First-principles data

r²SCAN predicts that BaAl2Sn2 (P4/nmm, No. 129) has a DOS near EF (about ±0.4 eV) of 0.326 states/eV per atom.

HSE06+D3(BJ) predicts that a Nb dopant on a Ta site (Nb_Ta) in Zr3TaS8 (R-3m, No. 166) (1 out of 4) has a DOS near EF (about ±0.4 eV) of 0.259 states/eV per atom.

HSE predicts that V5S8 (C2/m) has a DOS near EF (about ±0.4 eV) of 0.184 states/eV per atom, a spin polarization ratio near the Fermi energy of 68.14 % and a maximum local spin moment of 2.005 Bohr magnetons. Experiment gives it an ordered moment of 1.5 μB (for V, neutron diffraction).

AM05 predicts that Pd2Cu3 (C2/m, No. 12) has a DOS near EF (about ±0.4 eV) of 0.414 states/eV per atom.

HSE gives a Li dopant on a Ge site (Li_Ge) in A15 triniobium germanide (1 out of 8) a DOS near EF (about ±0.4 eV) of 0.829 states/eV per atom.

r2SCAN+rVV10 gives a Zn dopant on a Ni site (Zn_Ni) (site 3 of 5) in Ni12Sn3Bi (P4/mmm, No. 123) (x_Zn = 2.08%) a DOS near EF (about ±0.4 eV) of 0.594 states/eV per atom.

AM05 predicts that P substituting for N (site 2 of 5) in Zr5Ti3N8 (P4/mmm) (6.25% P) has a DOS near EF (about ±0.4 eV) of 0.403 states/eV per atom.

HSE gives a Sb dopant on a Mn site (Sb_Mn) in MnNi3S4 (P-43m, No. 215) (1 out of 4) a DOS near EF (about ±0.4 eV) of 0.550 states/eV per atom.